Simulation summary

1. RuCu4Al10 (R-3m), +0.8% biaxial strain in the (0001) plane: PBEsol lattice constant a 4.090 Å, lattice constant c 49.86 Å, density 4.311 g/cm³, mean distance to the nearest neighbour 2.490 Å, shortest distance from Cu to its first shell of neighbours 2.475 Å, longest distance from Cu to its first shell of neighbours 2.548 Å
2. Zr4RuPt3Si4 (Pm), +3% uniaxial strain along [010]: PBE lattice constant a 6.576 Å, lattice constant b 4.051 Å, lattice constant c 7.496 Å, density 9.676 g/cm³, mean distance to the nearest neighbour 2.586 Å, shortest distance from Ru to its first shell of neighbours 2.447 Å
3. intermetallic FePtPdNi (P2/m), +4.5% strain applied along the [100] axis: PBEsol lattice constant a 4.713 Å, lattice constant b 2.650 Å, lattice constant c 4.531 Å, density 12.93 g/cm³, mean distance to the nearest neighbour 2.625 Å, shortest distance from Ni to its first shell of neighbours 2.625 Å
4. wurtzite AlSb, (11-20) in-plane biaxial strain of +2.4%: PBE lattice constant a 4.460 Å, lattice constant c 7.407 Å, density 3.946 g/cm³, mean distance to the nearest neighbour 2.714 Å, shortest distance from Al to its first shell of neighbours 2.714 Å, longest distance from Al to its first shell of neighbours 2.755 Å; vs experimental value: unstrained AlSb (cubic, F-43m): density = 4.26 g/cm³ (298 K)
5. TaNbO5 (P2/m): PBEsol lattice constant a 3.838 Å, lattice constant b 3.852 Å, lattice constant c 13.02 Å, density 6.106 g/cm³, mean distance to the nearest neighbour 1.925 Å, β of the conventional cell 90.67 °
6. InGaPAs (I2_12_12_1): PBE lattice constant a 5.853 Å, lattice constant b 5.857 Å, lattice constant c 11.63 Å, density 4.838 g/cm³, mean distance to the nearest neighbour 2.475 Å
7. ZnSnO3 (R32): PBEsol lattice constant a 5.278 Å, lattice constant c 14.22 Å, density 6.740 g/cm³, mean distance to the nearest neighbour 2.033 Å, shortest distance from O to its first shell of neighbours 2.024 Å, longest distance from O to its first shell of neighbours 2.272 Å
8. intermetallic CaGa2 (P6_3/mmc), (0001) in-plane biaxial strain of -1%: r2SCAN lattice constant a 4.399 Å, lattice constant c 7.429 Å, density 4.788 g/cm³, mean distance to the nearest neighbour 2.734 Å, shortest distance from Ga to its first shell of neighbours 2.615 Å, longest distance from Ga to its first shell of neighbours 3.339 Å; vs experimental value: unstrained CaGa2 (P63/mmc): a = 4.471, c = 7.392 Å (Guinier powder XRD)
9. VSnSe4 (vanadium tin selenide) (P2/m), -4.5% strain applied along the [010] axis: rVV10 lattice constant a 5.998 Å, lattice constant b 3.459 Å, lattice constant c 6.891 Å, density 5.651 g/cm³, mean distance to the nearest neighbour 2.574 Å, shortest distance from V to its first shell of neighbours 2.530 Å
10. Er3FeSi3 (erbium iron silicide) (C2/m): PBE lattice constant a 10.40 Å, lattice constant b 4.129 Å, lattice constant c 13.38 Å, β of the conventional cell 111.1 °
11. Sr2RuTiO6 (strontium ruthenium titanium oxide) (P4/mmm), (001) in-plane biaxial strain of +0.8%: PBE lattice constant a 3.963 Å, lattice constant c 7.908 Å, density 5.618 g/cm³, mean distance to the nearest neighbour 2.128 Å, shortest distance from Sr to its first shell of neighbours 2.772 Å, longest distance from Sr to its first shell of neighbours 2.827 Å
12. eta-Mo6Ni6C: PBE lattice constant a 10.89 Å; vs experimental value: a = 10.894 Å (powder, 295 K, X-ray diffraction)
13. HfMoSi2C4 (P3m1), (0001) in-plane biaxial strain of -3%: r2SCAN lattice constant a 3.127 Å, lattice constant c 11.15 Å, density 6.660 g/cm³, mean distance to the nearest neighbour 1.931 Å, shortest distance from Hf to its first shell of neighbours 2.058 Å, longest distance from Hf to its first shell of neighbours 2.233 Å
14. Ba2MnCdO4 (P4/mmm), -1.2% biaxial strain in the (001) plane: PBEsol lattice constant a 3.806 Å, lattice constant c 9.273 Å, density 6.255 g/cm³, mean distance to the nearest neighbour 2.209 Å, shortest distance from O to its first shell of neighbours 1.903 Å, longest distance from O to its first shell of neighbours 1.941 Å
15. VW2NbS8 (vanadium tungsten niobium sulfide) (Pmm2): PBE+D3(BJ) lattice constant a 3.189 Å, lattice constant b 11.94 Å, lattice constant c 5.520 Å, density 6.066 g/cm³, mean distance to the nearest neighbour 2.393 Å, shortest distance from S to its first shell of neighbours 2.363 Å
16. intermetallic MnWCoNi (Fmmm), (001) in-plane biaxial strain of +1.5%: LDA lattice constant a 5.015 Å, lattice constant b 7.449 Å, lattice constant c 9.796 Å, density 12.94 g/cm³, mean distance to the nearest neighbour 2.387 Å, shortest distance from W to its first shell of neighbours 2.418 Å